Calculated properties

| Compound | Symmetry | Case | Theory | Remark | Result | experimental value |
|---|---|---|---|---|---|---|
| cubic intermetallic LaTi$_2$Al$_{20}$ | Fd-3m | - | BLYP | - | magnetization M 0.00 μB/atom | - |
| argyrodite-type Ag$_8$SiS$_6$ | Pna2$_1$ | - | HSE06+D3 | - | lattice parameter along the a axis 14.867 Å; b 7.315 Å; unit-cell parameter c 10.384 Å | a = 15.024, b = 7.428, c = 10.533 Å (diffraction, on the paper's own axes) |
| Cs2ZnGe3S8 | P21/c | on the r2SCAN+rVV10 structure | r²SCAN+rVV10 with independent particles and HSE06's gap, where absorption reaches 1 per μm | it relaxed far from the starting structure; by direct transitions alone, 0.38 eV above the indirect gap | calculated E$_g$ (optical) 3.58 eV | Cs2ZnGe3S8 (phase not stated): band gap 3.32 eV |
| EuF3 | Pnma | - | RPBE | it relaxed far from the starting structure | lattice parameter along the a axis 6.424 Å; b 7.174 Å; unit-cell parameter c 5.175 Å | a = 6.623, b = 7.018, c = 4.396 Å (293 K, X-ray diffraction, on the paper's own axes) |